Calculated properties

| Compound | Symmetry | System | Theory | V/N [Å³/atom] | lab value |
|---|---|---|---|---|---|
| GeS$_2$Sn | P4/mmm | - | MACE-MPA-0 (machine-learned potential) | 23 | - |
| ZrIr4Ga | F-43m | - | PET-OMat-S (machine-learned potential) | 17 | - |
| CuAu-I ordered InGaAs2 | P-4m2 | - | PBE | 27 | - |
| B$_7$N$_4$P$_3$ | R3m | +0.75% biaxial strain in the (0001) plane | PBEsol | 8 | - |
| zinc tin trioxide | R3c | -0.75% uniaxial strain along [0001] | PBE | 12 | - |
| MgSSeZn | P3m1 | - | MACE-MPA-0 (machine-learned potential) | 24 | - |
| M'-YTaO4 | P2/c | - | AM05 | 12 | volume 12.25 Å³/atom (diffraction) |
| RuNbC2 | P-6m2 | at 6 GPa | PBEsol | 12 | - |
| Co$_7$Ge$_6$Zr$_4$ | Im$\bar{3}$m | +1.2% biaxial strain in the (111) plane | SevenNet-0 (machine-learned potential) | 15 | - |
| GePd$_2$ | P6$_3$/mmc | - | PBE | 15 | - |
| lead zirconate titanate 50/50 | I4mm | +1.6% uniaxial strain along [001] | PBE | 14 | - |
| CaO$_2$STi | P4/mmm | - | PBEsol | 15 | - |
| tin monocarbide | P6$_3$mc | - | LDA | 16 | - |
| O$_6$TiZn$_2$Zr | R3 | - | PBE | 11 | - |
| W2Si3C5 | I-4m2 | - | r²SCAN | 11 | - |
| HfO$_9$Sr$_3$Ti$_2$ | P4/mmm | +1.6% biaxial strain in the (110) plane | MACE-MPA-0+D3(BJ) (machine-learned potential) | 13 | - |
| C$_2$FeK$_2$O$_6$ | Fdd2 | - | PBE+U | 16 | - |
| Al$_2$AsIn$_2$P$_3$ | R3m | -1.2% biaxial strain in the (0001) plane | GFN1-xTB (tight binding) | 23 | - |
| NaCl-type technetium mononitride | - | - | PET-MAD-S 1.6 (machine-learned potential) | 10 | - |
| B2 GaRu | - | - | r²SCAN | 14 | volume 13.64 Å³/atom (diffraction) |
| titanium mononitride | - | - | PBEsol | 9 | volume 9.49 Å³/atom (diffraction) |
| ScIn2AlN4 | P-42m | - | r²SCAN | 14 | - |
| AgNaSe | P4/nmm | - | r²SCAN | 22 | - |
| Ge$_2$TaZr | Immm | - | PET-MAD-S 1.6 (machine-learned potential) | 18 | - |